Calculations on SrCa3O4 (space group Pm-3m) with DFT-HSE06 yield a bulk modulus K of 114 GPa. Calculations on LiTaF6 (space group #132) with DFT-r2SCAN yield a hole eff. mass (directional harmonic avg.) of 3.526 mₑ, a Voigt–Reuss–Hill shear modulus of 12.83 GPa, a Hill Young's modulus EH of 34.52 GPa, a C11 of 83.47 GPa and a C12 of 18.42 GPa. With DFT-HSE06, we obtain for L1₂-ordered Pt3Ag ([111] axis strained uniaxially by +0.75%) (remark: doubtful) an electronic DOS in a window of about ±0.2 eV centered on the Fermi energy of 0.551 states/eV per atom. Calculations on Cs3SO4F (space group #140) with DFT-r2SCAN yield a C33 of 51.01 GPa, a C44 of 15.01 GPa, a Poisson's ratio νH in the Hill approximation of 0.292, a longitudinal sound velocity vl (polycrystalline) of 3.226 km/s, a polycrystalline shear wave velocity of 1.748 km/s and a Debye characteristic temperature from elastic data of 209.6 K. Calculations on SrTaNO2 (space group #26) ([010] axis strained uniaxially by +2%) with DFT-PBEsol yield an absorption edge at α = 10 μm⁻¹ of 2.644 eV, a reflectivity at 589 nm of 22.82 %, a real part of the complex refractive index at 589 nm of 2.796, an optical constant k at λ = 589 nm of 0.285 and a real part of the complex refractive index at 193 nm of 1.696. With PET-OMat-S (machine-learned potential), we obtain for GdGa2 (space group P6/mmm) (+1% uniaxial strain along [1-100]) a cell volume per atom of 21.7 Å³ per atom. In the lab, unstrained GdGa2 (P6/mmm) shows a volume of 21.30 Å³/atom (diffraction). Calculations on CsKTeF6 (space group P312) with SCAN yield a computed direct gap Eg,dir of 4.510 eV. With B1WC, we obtain for Sr2AgCuS2F2 (space group #115) a computed energy gap of 2.38 eV.